DFT results

KBiO₂ (C2/c, no. 15) was studied in r²SCAN+rVV10, where its bulk modulus K equals 38 GPa.
TaW₇ (Im3̄m, no. 229) was studied in r²SCAN+rVV10, where its magnetization M equals 0.00 μB per atom.
A (010)-oriented surface of GaAl₂P₃ (Cc, no. 9) was studied in r²SCAN+rVV10, where its electron affinity Eea calculated with a semilocal XC functional equals 3.95 eV and its semilocal IP equals 5.80 eV.
BaAg2SnS4 (I222) was studied in r²SCAN+rVV10, where its computed band gap equals 0.72 eV. As measured, BaAg2SnS4 (I222) has a band gap of 1.77 eV (powder, UV-Vis-NIR diffuse reflectance).
Within DFT-r2SCAN, a (0001)-oriented surface of Y₅N (R3̄m, no. 166) is found to have a ΔE_H* (r2SCAN) of -1.43 eV, a ΔE_N* (r2SCAN) of -2.83 eV and an E_ads(H) − E_ads(N) (r2SCAN) of 1.408 eV.
Hf₃Au₄ (I4/mmm, no. 139) was studied in DFT-r2SCAN, where its elongation of the Wulff polyhedron equals 1.04, its degree of flatness of the equilibrium particle shape equals 1, its percentage area of the main crystallographic form in the equilibrium habit equals 39 %, its average surface energy γ_avg of the Wulff particle equals 1.688 J/m^2, its nanoparticle formation energy (size 5 nm) equals -0.347 eV per atom and its sphericity of the Wulff shape equals 0.93.
Ta₄NbGe₃ (I4/mcm, no. 140) was studied in DFT-r2SCAN, where its volumetric mass density equals 13.03 g cm⁻³, its energy relative to competing phases equals 29 meV atom⁻¹, its cohesion energy equals 6.65 eV per atom and its N(EF) equals 0.42 per eV per atom.
Within the study of adsorption in HSE06+D4 (starting from r²SCAN's structures), a (100)-oriented surface of elemental silicon is found to have an energy of adsorption of hydrogen from D4-corrected HSE06 of -0.87 eV.
Within DFT-HSE06, Dy3GaO6 (Cmc21) (remark: 4f levels left out) is found to have a computed direct band gap of 5.46 eV.
Within DFT-HSE06, alpha-aluminium trifluoride (R3̄c, no. 167) is found to have a computed direct band gap of 10.71 eV. Experimentally, AlF3 (R-3c) has a band gap of 11.0 eV (approximate value).
A (1̄11)-oriented surface of Ag₈InGa₇Se₈S₈ (P1, no. 1) was studied in DFT-r2SCAN, where its surface energy per unit area equals 0.39 J/m^2.
Within DFT-r2SCAN, interstitial Br in Sc3Ge2 (P4/mbm) is found to have an Eb of one added Br atom of 0.55 eV, an effective volume of one added bromine atom of 16.5 Å^3 and a change in the cell's net magnetic moment due to a single bromine interstitial of -0.47 μ_B.
Cu₂Al₂TeSe₃ (C2, no. 5) was studied in HSE06 with spin-orbit coupling where it matters, at 300 K, where its density of states effective mass of holes calculated with the HSE06 hybrid functional equals 0.67 m0.
Within DFT-r2SCAN, PrPaO₄ (I4₁/amd, no. 141) is found to have a bulk modulus K of 200 GPa.
Within r²SCAN+rVV10, a (331)-oriented surface of ScRhTe (F4̄3m, no. 216) (remark: may be polar) is found to have a surface energy per unit area of 1.49 J/m^2.
C-site Bi (BiC) in moissanite-6H (carborundum) was studied in the study of a defect in HSE06 (with r²SCAN's lattice and size correction), where its donor ionisation energy EC − ED calculated with HSE06 equals 0.21 eV and its HSE06 ionization energy of the deepest defect level, measured from the nearer band edge equals 0.21 eV.
Within DFT-r2SCAN, the (112) surface of Y2Ni3IrGe4 (P4mm) is found to have a ΔE_F* (r2SCAN) of -1.614 eV.
Pt₃GeBi₅ (P31m, no. 157) was studied in optB86b-vdW, where its magnetization M equals 0.00 μB per atom.
A S interstitial (Sᵢ) in monoclinic Co₄Al₁₃ (C2/m, no. 12) was studied in DFT-r2SCAN, where its Eb of one added S atom equals -1.25 eV, its effective volume of one added sulfur atom equals 15.1 Å^3 and its change in the cell's net magnetic moment due to a single sulfur interstitial equals 0.00 μ_B.
A (101̄4)-oriented surface of Li₂Mg₂Cu (R3̄m, no. 166) was studied in DFT (LDA), where its work function equals 3.52 eV.
A (110)-oriented surface of Nb₅Ni₄P₄ (I4/m, no. 87) (non-spin-polarized) was studied in DFT-r2SCAN, where its surface energy per unit area equals 2.09 J/m^2.
Within DFT-r2SCAN, Sr6PbO8 (Fm-3m) is found to have a magnetization M of 0.00 μB per atom.
AuCd2 (Fm-3m) was studied in DFT-r2SCAN, where its bulk modulus K equals 72 GPa.
CaCdW₂O₈ (I4̄, no. 82) was studied in DFT-r2SCAN, where its bulk modulus K equals 95 GPa.